Computed values

Calculations on Fe2 Na1 O4 Rb1 in C222₁, no. 20 with GGA-PBE yield an atomic volume of 16.0 A^3/atom.
With r²SCAN, we obtain for Cu4SnS5 in I-4m2 a magnetization M of 0.00 μB/atom.
Calculations on Tb1 Te4 Tl1 in P4/nbm, no. 125 with r²SCAN yield an atomic volume of 33.9 A^3/atom.
With GGA-PBE, we obtain for As1 Fe1 O4 in Pc, no. 7 a formation energy of -1.20 eV/atom. Experimentally, As1 Fe1 O4 (P21/c) has a formation enthalpy of -899 kJ/mol (298.15 K, calorimetry).
Calculations on Cu1 Mn1 O3 in P1̄, no. 2 with r2SCAN+U yield a computed min. direct gap of 0.31 eV.
With r2SCAN+U, we obtain for Cu1 F6 Fe1 K2 in I4/mmm, no. 139 (remark: the magnetic order is undecided) a magnetization M of 0.00 μB/atom.
With r²SCAN, we obtain for BaLaMnO4 in P4/mmm (remark: the magnetic order is undecided) a magnetization M of 0.03 μB/atom.
With a fit to the RPA's screening (on r2SCAN's bands), we obtain for Be1 Na1 P1 in P4/nmm, no. 129 an inverse screening length of 1.21 Å⁻¹.
Calculations on In1 Rb1 Se2 in C2/c, no. 15 with r2SCANh yield a computed min. direct gap of 2.92 eV, a ρ_calc of 4.19 g/cm^3 and a signed distance to the hull of all other phases (positive above) of 49 meV/atom.
Calculations on Ac1 As1 O1 Se2 in P2₁/m, no. 11 with G0W0@r2SCAN yield a minimum direct G0W0 band gap (r2SCAN starting point) of 0.73 eV and an offset of the smallest direct gap above the band gap in G0W0 starting from r2SCAN of 0.02 eV.
With r2SCAN+U, we obtain for MoF4 in Im-3m a magnetization M of 0.00 μB/atom.
Calculations on As1 Cu2 Li1 Se4 in I4̄, no. 82 with HSE06 yield a computed min. direct gap of 0.76 eV.